Computed values

| formula | space group | theory | remark | result | expt. |
|---|---|---|---|---|---|
| kesterite CZGS | - | PBE+D3 | - | cell length a 5.288 Å; c-axis lattice parameter 10.509 Å | a = 5.342, c = 10.51 Å (X-ray diffraction) |
| Cr3B4 | Immm | PBE0 | - | cell length a 2.926 Å; length of lattice vector b 3.138 Å; c-axis lattice parameter 12.960 Å | a = 2.949, b = 2.992 Å (powder, X-ray diffraction, on the paper's own axes) |
| monazite cerium orthophosphate | - | revTPSS | - | cell length a 6.459 Å; length of lattice vector b 7.049 Å; c-axis lattice parameter 8.223 Å; lattice parameter β 126.17 deg | b = 7.025 Å (powder X-ray diffraction, on the paper's own axes) |
| Nb5Ga3 | I4/mcm | LDA | - | cell length a 10.170 Å; c-axis lattice parameter 4.976 Å | a = 10.32, c = 5.06 Å (W5Si3 type) |
| pyrite-type nickel diselenide | Pa-3, cubic | revPBE+D3 | D3 may have made this false | cell length a 5.820 Å | a = 5.96 Å (pyrite) |
| BaCuTeF | P4/nmm, tetragonal | revTPSS | - | cell length a 4.396 Å; c-axis lattice parameter 9.295 Å | a = 4.43, c = 9.371 Å (cell quoted from ICSD entry 245624) |
| orthorhombic lead dichloride | - | revPBE+D3 | - | cell length a 7.580 Å; length of lattice vector b 4.559 Å; c-axis lattice parameter 9.083 Å | a = 7.608, b = 4.525, c = 9.03 Å (diffraction, on the paper's own axes) |
| L12 TmPt3 | - | PBE | - | cell length a 4.090 Å | a = 4.042 Å (ordered Cu3Au type) |
| Ce3Pd3Bi4 | I-43d | optB88-vdW | - | cell length a 10.060 Å | a = 10.052 Å (X-ray diffraction) |
| CsCl-type LuPd | Pm-3m | optB86b-vdW | - | cell length a 3.410 Å | a = 3.422 Å (diffraction) |
| FeB-type lanthanum monosilicide | - | r²SCAN0 | - | cell length a 8.437 Å; length of lattice vector b 4.021 Å; c-axis lattice parameter 6.073 Å | a = 8.38, b = 3.99, c = 6.02 Å (diffraction, on the paper's own axes) |
| rocksalt rubidium fluoride | - | r2SCAN | - | cell length a 5.660 Å | a = 5.64 Å (cF8) |
| full-Heusler Ni2NbGa | - | rVV10 | - | cell length a 6.023 Å | a = 5.958 Å (Cu2MnAl type) |
| Na2SO3 (sodium sulphite) | P-3, trigonal | revPBE | - | cell length a 5.619 Å; c-axis lattice parameter 6.433 Å | a = 5.459, c = 6.165 Å |
| Bi4O3(BO3)2 | P21/c, monoclinic | r²SCAN0 | - | cell length a 11.059 Å; length of lattice vector b 6.653 Å; c-axis lattice parameter 11.003 Å; lattice parameter β 91.11 deg | - |
| MgIn2S4 (magnesium indium sulfide) | Imma, orthorhombic | revPBE | - | cell length a 7.777 Å; length of lattice vector b 7.711 Å; c-axis lattice parameter 10.901 Å | - |
| Sc5Ge3 | P63/mcm | r²SCAN+D3 | - | cell length a 7.896 Å; c-axis lattice parameter 5.854 Å | a = 7.939, c = 5.883 Å (Mn5Si3 type, x-ray diffraction) |
| cubic ZrO2 | Fm-3m | revPBE+D3 | - | cell length a 5.085 Å | a = 5.07 Å (fluorite) |
| Na2Ta4O11 | R-3c | PBE | - | cell length a 6.268 Å; c-axis lattice parameter 37.000 Å | a = 6.209, c = 36.619 Å (natrotantite) |
| L12 Zr3Al | - | optB86b-vdW | - | cell length a 4.352 Å | a = 4.37 Å (L1_2) |
| SrFe2As2 (Sr-122) | I4/mmm, tetragonal | optB86b-vdW | - | cell length a 3.901 Å; c-axis lattice parameter 12.022 Å | a = 3.929, c = 12.317 Å (ThCr2Si2 type, single crystal, 250 K, single-crystal x-ray diffraction) |
| In4(P2S6)3 | P21/c | RPBE | it relaxed far from the starting structure | cell length a 8.587 Å; length of lattice vector b 10.855 Å; c-axis lattice parameter 18.907 Å; lattice parameter β 104.87 deg | - |
| anglesite (lead sulphate) | Pnma, orthorhombic | PBE0 | - | cell length a 8.530 Å; length of lattice vector b 5.482 Å; c-axis lattice parameter 7.062 Å | a = 8.48 Å (synchrotron powder XRD, on the paper's own axes) |
| Hg3AsS4Br | P63mc, hexagonal | MS2 | - | cell length a 7.448 Å; c-axis lattice parameter 9.733 Å | a = 7.437, c = 9.347 Å (single crystal, 293 K, single-crystal X-ray diffraction) |